Simulation summary

[HSE06+D3(BJ)] FI3Sn in Pnma, at p = 4.5 GPa: calculated band gap Eg = 1.03 eV
[PET-MAD-S 1.6 (machine-learned potential)] SSb4Sc6Se in C2 (remark: without LO-TO splitting): highest phonon wavenumber at q = 0 (without LO–TO splitting) = 246 cm-1
[r2SCAN meta-GGA] beta-BMo, +1.6% [010] uniaxial strain: lattice constant a = 3.132 angstrom, b = 8.632 angstrom, unit cell dimension c = 3.069 angstrom, crystallographic density Dx = 8.546 g/cm3, mean nearest-neighbour distance = 2.078 angstrom, minimum distance from B to its nearest neighbors = 1.843 angstrom; vs observed: BMo (Cmcm): a = 3.142, b = 8.496, c = 3.072 Å (on the paper's own axes); unstrained BMo (β, orthorhombic, Cmcm): density = 8.5 g/cm³
[LMBJ] AsAuO6Sr2 in C2/m, (010) in-plane biaxial strain of +1.5%, no out-of-plane cell relaxation: direction-averaged hole mass mh (harmonic mean) = 3.479 m0
[r2SCAN meta-GGA] Ca3FeRuS8 in R3m: volume = 22.0 A^3/atom
[PET-OMat-S (machine-learned potential)] Al4CuGe2Lu in R-3m: bulk elastic modulus = 82 GPa
[r²SCAN-L] BiMn2Na3O6 in C2/m: largest on-site spin moment = 3.550 μ_B
[HSE06 hybrid DFT] CaSnO3 in R-3, +1.5% shear strain between [1-100] and [11-20]: calculated direct gap Eg,dir = 5.008 eV, median ħω of optical transitions = 10.74 eV
[r2SCAN meta-GGA] SrAg2SnS3Se in P1, -0.75% uniaxial strain along [010]: E(ε) − E(0) = 0.188 meV per atom, uniaxial stress σ (positive in tension) = -0.278 GPa
[r2SCAN meta-GGA] BaCaIn2Rh4 in P2/m: density of states N(E) averaged over approximately EF ± 0.2 eV = 0.705 states/eV per atom
[LAK] Ag3As2CsRb2 in R-3m, (0001) biaxial strain, ε = -4.5%: direction-averaged hole mass mh (harmonic mean) = 0.575 m0
[HSE06+D3(BJ)] C30H16N9 in P-1: largest on-site spin moment = 0.087 μ_B
[DFT (PBEsol)] As4Ba3Cu2Mg2 in P-3m1: C33 = 91.91 GPa, C44 = 38.25 GPa, Voigt-Reuss-Hill Poisson ratio ν_VRH = 0.226, polycrystalline P-wave velocity = 4.400 km s⁻¹, polycrystalline transverse sound velocity = 2.618 km s⁻¹, Debye temperature (elastic) = 294.6 K
[r2SCAN meta-GGA] AsB2N in Cm: average distance from the N site to its 4 nearest neighbors = 1.732 angstrom
[r2SCAN meta-GGA] AgCu3Hf4Mg4Zn4 in P-43m (remark: doubtful): density of states N(E) averaged over approximately EF ± 0.4 eV = 0.357 states/eV per atom
[HSE06 hybrid DFT] Nb4Ta5 in Fmmm, -1.5% [010] uniaxial strain: calculated band gap Eg = 0.00 eV
[DFT (PBEsol)] AgAl3In2Se8 in P-4: ΔHf = -0.62 eV/atom
[r2SCAN meta-GGA] AsCdGe2MgP3 in P1: strong-absorption edge at α = 10 × 10⁴ cm⁻¹ = 2.163 eV, spectral reflectance at 589 nm = 38.22 %, refractive index at 589 nm = 4.214, imaginary refractive index (589 nm) = 0.314, refractive index at 193 nm = 1.596, imaginary refractive index (193 nm) = 2.385
[DFT-LDA] In6PSb5 in Pmmm (remark: doubtful: it includes the strain energy of another functional's geometry): ΔHf = 0.14 eV/atom
[r2SCAN meta-GGA] Ba2FeO6Ru in Fm-3m, +0.75% [111] uniaxial strain: volume = 13.0 A^3/atom
[DFT (PBEsol)] CePt2Zn3 in P6/mmm, -1% biaxial strain in the (0001) plane: DOS spin polarization near EF = 42.34 %, largest on-site spin moment = 0.377 μ_B, E(ε) − E(0) = 1.833 meV per atom, avg. in-plane stress (+ = tension) = -1.751 GPa
[r2SCAN meta-GGA] Nb6Cu7 in R-3m: crystallographic density Dx = 8.892 g/cm3, mean nearest-neighbour distance = 2.548 angstrom, lattice constant a = 4.940 angstrom, unit cell dimension c = 26.57 angstrom, average Cu-site bond length (first coordination sphere) = 2.662 angstrom
[EAM (force field)] Ni7Ta in P-6m2 (remark: without LO-TO splitting): highest phonon wavenumber at q = 0 (without LO–TO splitting) = 304 cm-1
[DFT (PBEsol)] Ba2BiH in P4/nmm (remark: without LO-TO splitting): highest phonon wavenumber at q = 0 (without LO–TO splitting) = 798 cm-1